{"compound": "Sr2ZrRuO6", "space_group": "I4/m", "system": "F substituting for O (4-fold site), 16.7% F", "method": "WC", "electronic density of states near the Fermi level (within about 0.4 eV) [states/eV per atom]": 0.388, "spin polarization P close to the Fermi level [%]": -46.88, "total magnetization of the cell [μ_B]": 0.918, "maximum local spin moment [μ_B]": 0.683}
{"compound": "Cs2Rb", "space_group": "Fmmm", "method": "DFT (PBE)", "theoretical energy gap [eV]": 0.00}
{"compound": "monoclinic Sn8Cu5Au3", "space_group": "P2/m, monoclinic", "method": "LAK", "electronic density of states near the Fermi level (within about 0.4 eV) [states/eV per atom]": 0.317}
{"compound": "CoCuAl", "space_group": "F-43m", "system": "(110) surface, 3.9 Å film", "method": "DFT (PBE)", "mean NN distance [Å]": 2.390, "film thickness t from the outermost nuclear positions [Å]": 2.698, "separation of the closest pair of atoms [Å]": 2.367}
{"compound": "Mo2SSe2Te", "space_group": "P3m1", "system": "As substituting for Se (site 1 of 2), 1 in 8", "method": "r2SCAN+D3(BJ)", "cell length a [Å]": 3.338, "c lattice constant [Å]": 12.84, "⟨d⟩ from the doped site to its 3 NNs [Å]": 2.529, "relative change in volume per atom [%]": -1.079}
{"compound": "FeCo3", "space_group": "Pm-3m", "system": "(111) surface, 8.0 Å film", "method": "DFT (PBEsol)", "work function Φ [eV]": 5.16}
{"compound": "orthorhombic barium carbonate", "space_group": "Pnma, orthorhombic", "system": "(001)-oriented surface, d_slab = 17.7 Å", "method": "PBE+D3(BJ)", "VBM depth below vacuum [eV]": 4.00}
{"compound": "cubic sodium thiophosphate", "space_group": "I-43m, cubic", "system": "(001)-oriented surface, d_slab = 17.3 Å", "method": "DFT (PBEsol)", "VBM depth below vacuum [eV]": 5.72}
{"compound": "spinel ZnGa2O4", "space_group": "Fd-3m", "system": "neutral Ga-on-Zn antisite, 28-atom cell", "method": "WC", "theoretical largest energy gap near the Fermi level [eV]": 2.217, "theoretical gap between the highest occupied and lowest unoccupied levels [eV]": 0.000}
{"compound": "monoclinic Al4SiO8", "space_group": "C2/m, monoclinic", "system": "(001)-oriented surface, d_slab = 22.3 Å", "method": "DFT (PBE)", "VBM depth below vacuum [eV]": 6.50}
{"compound": "tetragonal germanium dioxide", "system": "neutral germanium vacancy (V_{Ge}), 24-atom supercell, O-rich conditions", "method": "DFT-LDA", "formation energy E_f [eV]": 6.28}
{"compound": "Bh CoPt", "space_group": "P-6m2", "method": "DFT (r2SCAN)", "cell volume per atom [Å^3/atom]": 13.4, "experiment": "CoPt (P4/mmm): volume 13.34 Å³/atom (diffraction)"}
{"compound": "monoclinic ordered Hf0.75Zr0.25Se2", "space_group": "P2/m, monoclinic", "system": "sheet, 1 layer thick", "method": "PBE+D3(BJ)", "cleavage energy Ecl [J/m^2]": 0.44}
{"compound": "monoclinic ordered SnSe0.5Te0.5", "space_group": "P21/m, monoclinic", "system": "sheet, 1 layer thick", "method": "optB86b-vdW", "remark": "doubtful: it includes the strain energy of another functional's geometry", "heat of formation [eV/atom]": -0.22}
{"compound": "orthorhombic HgNa", "space_group": "Cmcm, orthorhombic", "system": "(001)-oriented surface, d_slab = 10.7 Å", "method": "PBEsol+D3(BJ)", "work function Φ [eV]": 2.90}
{"compound": "rhombohedral WSiC2", "space_group": "R3m, rhombohedral", "system": "neutral carbon vacancy (V_{C}) (4-fold site), 28-atom supercell", "method": "DFT (PBEsol)", "average outward relaxation of the first-neighbor shell around the defect [Å]": 0.021, "largest displacement magnitude among host-lattice atoms [Å]": 0.539}